According to r2SCAN+rVV10, rhombohedral Ba3LaInS6 [R-3c] has a formation energy of -2.15 eV/atom.

At the DFT (r2SCAN) level, cubic Cu3MnSe4 [P-43m] shows a formation energy of -0.36 eV/atom.

According to DFT (r2SCAN), monoclinic Na2Cu2ZrS4 [C2/m] has a formation energy of -1.23 eV/atom.

According to DFT (r2SCAN), rhombohedral Ba3Dy4O9 [R32] has a formation energy of -3.48 eV/atom.

According to r2SCAN+U, SrMnSeO6 [P312] has a formation energy of -1.83 eV/atom.

According to DFT (r2SCAN), rhombohedral Ca3Pd2 [R-3] has a formation energy of -0.62 eV/atom.

At the r2SCAN+rVV10 level, Sr5CaTe6 [C2/m] shows a formation energy of -2.02 eV/atom.

According to r2SCAN+U, Zn2Ni3O8 [C2/m] has a formation energy of -1.04 eV/atom.

According to r2SCAN+rVV10, monoclinic Tl4SiS4 [Cc] has a formation energy of -0.63 eV/atom.

According to r2SCAN+rVV10, monoclinic InGa2As3 [Cc] has a formation energy of -0.40 eV/atom.

At the DFT (r2SCAN) level, alpha-Li3AlH6 shows a formation energy of -0.34 eV/atom. Experimentally, it has a formation enthalpy of -311 kJ/mol, or -0.3223 eV/atom (most negative of the experimental literature values in a review).

At the DFT (r2SCAN) level, monoclinic MgGe2O5 [C2/c] shows a formation energy of -2.06 eV/atom.

At the DFT (r2SCAN) level, ZnSiAsP [I212121] shows a formation energy of -0.33 eV/atom.

According to DFT (r2SCAN), tetragonal MgAl2SiN4 [I-42m] has a formation energy of -1.46 eV/atom.

According to DFT (r2SCAN), trigonal ordered MgSe0.5S0.5 [P3m1] has a formation energy of -1.55 eV/atom.

According to DFT (r2SCAN), trigonal Li2NbF6 [P-31m] has a formation energy of -3.26 eV/atom.

At the r2SCAN+U level, LaMnTeO6 [C2/c] shows a formation energy of -2.28 eV/atom.

According to DFT (r2SCAN), orthorhombic Sc4AsTe3 [Cmmm] has a formation energy of -1.40 eV/atom.

According to DFT (r2SCAN), orthorhombic SrZn(CN2)2 [Cmcm] has a formation energy of -0.57 eV/atom.

At the r2SCAN+U level, sarcopside-type Co3(PO4)2 shows a formation energy of -2.04 eV/atom.

At the r2SCAN+rVV10 level, orthorhombic Ag2SnTeSe2 [Cmc2_1] shows a formation energy of -0.20 eV/atom.

At the r2SCAN+rVV10 level, monoclinic BaAg2SiTe2Se2 [C2] shows a formation energy of -0.75 eV/atom.

According to r2SCAN+rVV10, rhombohedral Cu3TaTe3S [R3m] has a formation energy of -0.39 eV/atom.

According to DFT (r2SCAN), rhombohedral CuRu3O12 [R3c] has a formation energy of -0.69 eV/atom.